According to SevenNet-l3i5 (machine-learned potential), TaW in Cmmm has an average volume per atom of 17.1 Å3/atom. According to GGA-PBE, HfZrO4 in P-4m2 (-1% strain applied along the [001] axis) (remark: without LO-TO splitting) has a highest phonon wavenumber at q = 0 (without LO–TO splitting) of 641 1/cm. According to MACE-MPA-0 (machine-learned potential), AlCu2InO4 in C2/m has a ΔHf of -1.68 eV/atom. According to MACE-MPA-0 (machine-learned potential), hcp In has a lowest zone-center optical phonon frequency (negative if imaginary) of 18.83 1/cm. According to GGA-PBEsol, zinc blende AlP in F-43m ((110) in-plane biaxial strain of +0.5%) has a static dielectric constant κ of 10.6. In experiments on unstrained AlP (F-43m), the static permittivity is 9.8 (300 K). According to GGA-PBEsol, fluorite-type CoSi2 in Fm-3m (+1% biaxial strain in the (001) plane) has a density of states N(E) averaged over approximately EF ± 0.2 eV of 0.344 states/eV per atom, a ⟨vF⟩ of 7.436 10⁵ m/s, an elastic strain energy of 1.789 meV per atom and a mean in-plane stress (negative in compression) of 2.331 GPa. At the GGA-PBE level, YScIn2N4 in P-1 (remark: doubtful) shows a harmonic average of the effective mass of holes over crystal directions of 0.608 m_0. At the DFT-LDA level, Sc2GeSiO7 in C2/m (ordered, space group C2/m, 100% unlike pairs) shows an electron effective mass m* of 1.98 m_0. According to GGA-PBE, B4 MgO (remark: without LO-TO splitting) has a highest phonon wavenumber at q = 0 (without LO–TO splitting) of 522 1/cm. As measured, MgO (rocksalt, Fm-3m) has a highest zone-centre phonon of 401 cm⁻¹ (powder, IR absorption). According to GGA-PBEsol, half-Heusler NiZnSb has a density of states N(E) averaged over approximately EF ± 0.2 eV of 0.370 states/eV per atom and a ⟨vF⟩ of 8.572 10⁵ m/s. At the GGA-PBEsol level, CoCu2Sn in Pmmn shows a ΔHf of 0.05 eV/atom. According to r²SCAN, W5MoN6 in Imm2 (+3% biaxial strain in the (001) plane) has a density of states N(E) averaged over approximately EF ± 0.4 eV of 0.390 states/eV per atom, an elastic strain energy of 41.16 meV per atom and a mean in-plane stress (negative in compression) of 19.73 GPa.